Simulation summary

ordered Ba0.5Ca0.5Ga2O4 (space group Imm2), at a pressure of 5 GPa by DFT-PBEsol -> mean atomic volume 13.1 A^3/atom [observed: Ba0.5Ca0.5Ga2O4 (Imm2) at ambient pressure: volume = 14.01 Å³/atom (293 K, diffraction)]
HfPdSi (space group P-6m2) by DFT (LDA) -> mean atomic volume 15.6 A^3/atom [observed: HfPdSi (Pnma): volume = 16.05 Å³/atom (diffraction)]
CoNi3 (space group R-3m), (0001) in-plane biaxial strain of +2.4% by EAM (force field) -> mean atomic volume 11.5 A^3/atom
ordered Al1.5Ga0.5SbBi (space group Fmm2), uniaxial [010] strain of -1% by PBEsol+D3(BJ) -> mean atomic volume 29.2 A^3/atom
TaRuRhAl (space group I-4m2) by DFT-PBEsol -> mean atomic volume 14.5 A^3/atom
InAsO4 (space group Cmcm) by r2SCAN+rVV10 -> mean atomic volume 12.9 A^3/atom
MnPd2Pt (space group P4/mmm) by revTPSS -> mean atomic volume 14.4 A^3/atom
ZrSe2 (space group P2_1/m) by DFT-PBEsol -> mean atomic volume 22.5 A^3/atom
P2S3 (space group P2_1/c) by r2SCAN+D3(BJ)-ATM -> mean atomic volume 22.9 A^3/atom
Al3BN2As2 (space group P3m1) by MACE-MPA-0 (machine-learned potential) -> mean atomic volume 14.3 A^3/atom
K2YCoO4 (space group Pm) by DFT-PBEsol -> mean atomic volume 14.6 A^3/atom
Cr3N (space group P6_322) by HSE12s -> mean atomic volume 9.5 A^3/atom